compound & symmetry & case & method & volume [Å³/atom] & observed \\
\hline
HgZn5Se6 & #21 & - & optPBE-vdW & 25.0 & - \\
MoCo2 & #63 & at 5 GPa & r2SCAN & 11.6 & - \\
CaCu2GaGe & I4mm & - & PET-OMat-S (machine-learned potential) & 17.9 & - \\
tetradymite (Te2Bi2S) & R-3m & - & r²SCAN+D3(BJ) & 31.8 & volume = 32.48 Å³/atom (diffraction) \\
ordered In0.5Ga0.5As0.5P0.5 & #115 & -0.75% uniaxial strain along [001] & HSE06 & 24.2 & - \\
Ta2ZrC3 & #71 & - & SG4 & 11.4 & - \\
MnCo2Al & Fm-3m & - & TPSS & 11.2 & - \\
MgCdZnTeSe2 & #5 & - & r2SCAN & 27.9 & - \\